## TeO2 (tellurium dioxide) (space group P2/c, No. 13)
r2SCAN+rVV10 results
volume: 15.8 Å³ per atom
experiment: TeO2 (P41212): volume 14.66 Å³/atom (diffraction)

## In2C3N6 (space group R-3c, No. 167)
HSE06 results
volume: 14.2 Å³ per atom

## FeCo (space group Fd-3m)
r2SCAN results
volume: 11.3 Å³ per atom
experiment: FeCo (Pm-3m): volume 11.66 Å³/atom (diffraction)

## SnPbTa6Zr3C7 (space group P3m1, No. 156)
r2SCAN results
volume: 13.8 Å³ per atom

## VSb (vanadium antimonide) (space group Cmcm, No. 63)
r2SCAN results
volume: 21.1 Å³ per atom

## Be2SnSiN4 (space group Pc)
r2SCAN results
volume: 9.6 Å³ per atom

## Cu5Si (pentacopper silicide) (space group P-62m, No. 189)
r2SCAN results
volume: 11.5 Å³ per atom

## BaSrSc6Ta2Os6Sb2 (space group P4mm)
r2SCAN results
volume: 21.6 Å³ per atom